Calculated properties

compound	space group	system	functional	remark	cell volume per atom [A^3/atom]	experiment
Y3Si2C2	I4/mmm	-	SevenNet-l3i5 (machine-learned potential)	-	18.1	-
Hf2PtNiSi4	Pm	-	PBEsol	-	14.6	-
Al2InGaSe2S2	Cm	Cm order with 67% unlike pairs	rev-vdW-DF2	doubtful: it relaxed to a cell whose proportions differ from the given one's by over 8%	24.0	-
CdHg4SeTe4	Imm2	-2% biaxial strain in the (001) plane	Stillinger-Weber (force field)	-	31.9	-
PdTe	Fm-3m	(001) plane strained biaxially by +0.5%	optB88-vdW	-	22.9	unstrained PdTe (P63/mmc): volume 21.17 Å³/atom (diffraction)
SrCd2As2	P-3m1	-	TPSS	-	26.2	-
Li₄Zn₃	P6/mmm	-	PBEsol	-	15.5	-
MgAl₂SnO₆	P-3m1	-	rev-vdW-DF2	-	11.3	-
BeTiIrAl	F-43m	-	PBEsol	-	13.2	-
NiPtAu2Ag4	Pm	+3% biaxial strain in the (001) plane	PBEsol	-	16.2	-
Ti5Fe4Rh	P4/mmm	-	r2SCAN+rVV10	doubtful	13.3	-
CO₂-III	-	-	MACE-MPA-0+D3(BJ) (machine-learned potential)	-	16.8	CO2 (Pa-3): volume 14.82 Å³/atom (150 K, diffraction)
Sc4C3	I-43d	+1% biaxial strain in the (001) plane	r2SCAN	-	13.6	-
β-MoB	Cmcm	-	PBEsol	-	10.2	MoB (I41/amd): volume 10.23 Å³/atom (diffraction)
Ca₂CdO₃	C2/m	-	PBEsol	-	13.2	-
PdPtAuZn	I4/mmm	-	HSE06	-	15.2	-
Li₂InGaSe₂Te₂	C2	-	r2SCAN	-	28.0	-
Bi₂S₃	P31c	-	PBEsol	-	24.8	Bi2S3 (Pnma): volume 25.36 Å³/atom (diffraction)
Sn₃SiC	Ima2	under 2 GPa pressure	PBEsol	-	19.7	-
Sn₈GeC₇	P-4	-	r2SCAN	-	20.8	-
Ge₆SnSi₃C₆	Pm	(001) plane strained biaxially by -1%	r2SCAN	-	13.9	-
C₃H₆N₂S	P2₁/c	-	LDA	-	8.5	volume 9.55 Å³/atom (120 K, diffraction)
CdMg₃O₄	R-3m	-	r2SCAN	-	10.2	-
PtS₂	R-3m	under 4 GPa pressure	r2SCAN+D3(BJ)	-	20.1	PtS2 (P-3m1) at ambient pressure: volume 18.26 Å³/atom (diffraction)
MnAlGe	Pmmn	++−− spin pattern	PBEsol	-	14.5	MnAlGe (P4/nmm): volume 15.15 Å³/atom (diffraction)
Pb5S2SeTe2	I4mm	at 2 GPa	vdW-DF-cx	-	29.3	-
InGaBi₂	I-42d	-	PET-OMAD-S (machine-learned potential)	-	34.6	-
C₈H₂F₄O₄	C2/m	under 4.5 GPa pressure	r2SCAN+D4	-	9.7	-
Pt2Se3	R-3m	-	rVV10	-	20.9	-
Sc4PdPt3	R-3m	-	PBEsol	-	17.4	-
Cr₂OTeCl₂	Pmmn	under 1 GPa pressure	r2SCAN+rVV10	-	19.7	-
Zr₃Ir₂Cu	Cmmm	-	PBEsol	-	17.2	-